Computed values

CaCdZn2S4 in Amm2, -1.5% uniaxial strain along [100] by DFT (r2SCAN) → longest distance from Zn to its first shell of neighbours 2.408 Å, mean transverse strain 0.443 %
CdYAl4 in Immm by WC (remark: doubtful: it includes the strain energy of another functional's geometry) → formation energy -0.2 eV/atom
Na3TaSe2Po2 in Fmm2, no. 42 by DFT (PBEsol) (remark: doubtful) → mean electronic relative permittivity 7.855, long-wavelength refractive index (mean over directions) 2.803
Ti2S3Se in C2/m, on the lattice of Zr2S3Se by HISS → calculated band gap 1.5 eV
Zr3Ti2Zn in P4/mmm, no. 123 by HISS → lowest optical phonon at the zone centre (negative if imaginary) 100.2 cm⁻¹
Ca4N2HI in R-3m, no. 166 by r2SCAN+SOC → mean electron effective mass 0.77 m_e
Cd3Zn2Se4Te in Cm, no. 8 by Stillinger-Weber (force field) → volume 27 Å³/atom
Ag2Cu2TiS4 in I-42m, no. 121 by v2-sregTM → hole mass (harmonic mean over directions) 1.130 m_e
ordered Hg0.5Zn0.5Te in R3m, no. 160 by MACE-MPA-0 (machine-learned potential) → formation energy -0.3 eV/atom
Mo4Al3Pt in Cmm2, no. 35 by r2SCAN+SOC → density of states within about 0.2 eV of the Fermi level 0.603 states/eV per atom
SnPb2SiO8 in Immm, no. 71 by DFT (LDA) → formation energy -1.8 eV/atom
A15 V3Ir in Pm-3n, no. 223 by rev-vdW-DF2 → volume 13 Å³/atom; vs lab value: volume 13.70 Å³/atom (diffraction)
LiO8 in C2 by AM05 → volume 11 Å³/atom
CsRbLi4Bi2 in Pmm2 by DFT (PBEsol) → mean electron effective mass 0.11 m_e
Zn4SSe2Te in Amm2, no. 38 by DFT (PBEsol) → hole mass (harmonic mean over directions) 0.216 m_e, shear modulus (Hill average) 28.23 GPa, Young's modulus (Hill average) 73.61 GPa, highest zone-centre vibration of the computed cell 281.9 cm⁻¹, Poisson's ratio (Hill average) 0.304, longitudinal speed of sound in a polycrystal 4.367 km/s
stranskiite (CuZn2As2O8) by DFT (r2SCAN) → lattice constant a 5.072 Å, lattice constant b 5.303 Å, lattice constant c 6.690 Å, density 5.032 g/cm³, mean distance to the nearest neighbour 1.747 Å; vs lab value: density 5.23 g/cm³ (stranskiite)
ordered PbSe0.2Te0.8 in C2/m, no. 12, +3% equibiaxial strain in (010) by DFT (PBEsol) → calculated band gap 0.4 eV
MgCuZnCdSe4 in I-4, no. 82 by PET-OMAD-S (machine-learned potential) → volume 24 Å³/atom
WPtNi2 in I-4m2 by r2SCAN+rVV10 → formation energy -0.2 eV/atom
BaCu2Al in R-3m by DFT (r2SCAN) → density of states within about 0.2 eV of the Fermi level 0.495 states/eV per atom, mean Fermi velocity 5.970 10⁵ m/s
InGa2Al3As4Sb2 in Cm, no. 8, -3% uniaxial strain parallel to [100] by PET-OMAD-S (machine-learned potential) (remark: without LO-TO splitting) → highest zone-center phonon frequency 353 cm-1
NaAgSe in P6_3/mmc, no. 194 by DFT (PBEsol) → shear modulus (Hill average) 13.80 GPa, Young's modulus (Hill average) 36.74 GPa, elastic constant C11 97.75 GPa, elastic constant C12 68.03 GPa, elastic constant C13 19.81 GPa, elastic constant C33 24.46 GPa
Sr2Ge4Sb3As in Cm by DFT (r2SCAN) → formation energy -0.3 eV/atom
LaSc2LuO6 in P3m1, on the lattice of LaY2LuO6 by r2SCAN+D3(BJ) (remark: without LO-TO splitting) → highest zone-center phonon frequency 661 cm-1
Cs2Cd2SSe2 in C2/m, no. 12, -1% equibiaxial strain in (100) by DFT (PBEsol) → lowest optical phonon at the zone centre (negative if imaginary) 27.06 cm⁻¹
NbAlCo4 in F-43m, no. 216 by SOGGA → density of states within about 0.2 eV of the Fermi level 1.226 states/eV per atom
Rb2PdS2 in Immm, no. 71, +1% uniaxial strain parallel to [100] by DFT (PBEsol) → energy relative to the unstrained cell 0.724 meV/atom, uniaxial stress, positive in tension 0.908 GPa
Hf3MoZr2C2N4 in Amm2 by DFT (r2SCAN) → calculated band gap 0.0 eV
ordered Ba0.5Ca0.5 in Pmmn, no. 59 by DFT (r2SCAN) (remark: doubtful) → phonon-limited resistivity at 300 K 90 μΩ cm
Ir3PtSn8 in Pm-3m, no. 221 by hybrid DFT (HSE06) → bulk modulus 126 GPa
ReMn2Ga in Fm-3m by DFT (r2SCAN) (remark: doubtful: the cells may be in different spin or electronic states, so their differences needn't come from the stated change; without LO-TO splitting) → highest zone-center phonon frequency 322 cm-1
SrCaGe2TeS3 in Pm by DFT (LDA) → mean electron effective mass 0.62 m_e